CsLaP4O12 [#4] was studied in r2SCAN0, where its length of lattice vector a equals 7.240 Å, its b-axis lattice constant equals 9.299 Å, its cell length c equals 8.856 Å and its ∠(a, c) equals 99.34 degrees.
Within r2SCAN+D3, HgCr2S4 [Fd-3m] (remark: D3 may have made this false) is found to have a Cr spin magnetic moment ms of 2.78 μ_B. Measurements on it find an ordered moment of 2.7 μB (for Cr, 1.5 K, neutron powder diffraction).
Within HSE06+D3, scheelite-type gadolinium lithium fluoride is found to have a static relative permittivity of 8.
ZrGeO4 (zirconium germanate) [#88] was studied in r2SCAN+D3, where its cell volume per atom equals 10 Å³ per atom. As measured, it has a volume of 10.41 Å³/atom (diffraction).
Within optB86b-vdW, HfAu3 [#59] is found to have a cell volume per atom of 18 Å³ per atom.
Sr(NO3)2 (strontium nitrate) [#205] was studied in r2SCANh, where its static relative permittivity equals 6. In experiments on it, the static permittivity is 5.3 (cubic, single crystal).
Within r2SCAN+D3, monoclinic gallium sesquisulfide [#9] (remark: the highest of several in any direction) is found to have a LO phonon frequency at Γ of 436 cm^-1. In experiments on Ga2S3 (γ, F-43m), the zone-centre LO phonon is 10.8 THz (298 K, infrared reflectivity).
Within r²SCAN, ZrO2 (zirconium dioxide) [#137] (at the r2SCAN+rVV10 geometry) (remark: of the electrons alone, at long wavelengths) is found to have a n of 2.26 and an optical birefringence of 0.123. In experiments on ZrO2 (phase not stated), the size of the birefringence is 0.07. In experiments on ZrO2 (tetragonal, P42/nmc), the refractive index is 2.05 (film, visible region, approximate).